crystal  symmetry  case  functional  volume [A^3/atom]  measured
RhSn₂  I4/mcm  -  MACE-MPA-0 (machine-learned potential)  20  volume = 19.25 Å³/atom (diffraction)
Pb3Cl3I2Br  R3  -  r2SCAN+rVV10  35  -
27R-carborundum  R3m  +1% uniaxial strain along [0001]  GFN1-xTB (tight binding)  11  unstrained SiC (27-layer polytype, R3m): volume = 10.34 Å³/atom (diffraction)
GeIn₂STe₂  P3m1  -  HSE06  28  -
HgMgP₄Sn₂  I-4  -  MACE-MPA-0 (machine-learned potential)  26  -
Mg4ZnSe5  I-4m2  -  r²SCAN  25  -
Mg₄O₃S  I-42m  at 12 GPa  vdW-DF-cx  12  -
triclinic bismuth orthoniobate  -  -  SevenNet-l3i5+D3(BJ) (machine-learned potential)  14  volume = 13.55 Å³/atom (diffraction)
titanium(IV) sulfide  P2₁/c  -  HSE06  18  TiS2 (C2/m): volume = 39.12 Å³/atom (diffraction)
Ag₄CaCd  F-43m  -  PBEsol  20  -
Ba2MgIn3  Cm  -  PET-MAD-S 1.6 (machine-learned potential)  33  -
Cu₂W  I4/mmm  -  r²SCAN  13  -
AlGaO₄S₂Y₂  I4mm  -  r2SCAN+rVV10  15  -
LaPt4Ag  P-6m2  -  PBEsol  19  -
C₂CuNa  P4/mmm  +2% biaxial strain in the (110) plane  r2SCAN+D4  17  -
AgGeY  P6₃mc  -  PBEsol  20  -